Simulation summary

Mg2AsI (R3m); vdW-DF3-opt1; theoretical lowest direct bandgap 1.282 eV
Si4C3Ge (I-42m); HSE06; theoretical lowest direct bandgap 0.810 eV
LuTaO4 (P2/c), +0.8% uniaxial strain along [010]; HSE06; theoretical lowest direct bandgap 6.205 eV; strain energy Es 0.197 meV atom⁻¹; uniaxial stress (+ tensile, − compressive) 0.649 GPa
triclinic AgZn3InSe5 (P1), cell parameters taken from AgZn3InS5; HSE06 (remark: doubtful: a control may not isolate what it is meant to, or may not be quite as described); theoretical lowest direct bandgap 2.216 eV
triclinic SrCuAgSnSSe3 (P1); PBEsol; theoretical lowest direct bandgap 0.619 eV
trigonal ordered W0.75Mo0.25S1.25Se0.75 (P3m1); HSE06+D3(BJ); theoretical lowest direct bandgap 1.743 eV
Rb2CdF4 (I4/mmm), +0.8% biaxial strain in the (001) plane; HSEsol; theoretical lowest direct bandgap 6.868 eV
B4P3N (Imm2), +1% biaxial strain in the (010) plane; HSE06; theoretical lowest direct bandgap 1.202 eV
orthorhombic RbHS (Cmcm); r²SCAN; theoretical lowest direct bandgap 3.583 eV
orthorhombic BaSO4 (Cmcm); MN15; theoretical lowest direct bandgap 8.889 eV
AlB2N2P (I-4m2), +3% uniaxial strain along [001], other dimensions held; TASK; theoretical lowest direct bandgap 1.812 eV
BiSeBr (P21/m); GW (G₀W₀@PBE); theoretical lowest direct bandgap 2.447 eV; vs experiment: BiSeBr (Pnma): smallest direct gap = 1.54 eV (film, room-temperature photoluminescence peak)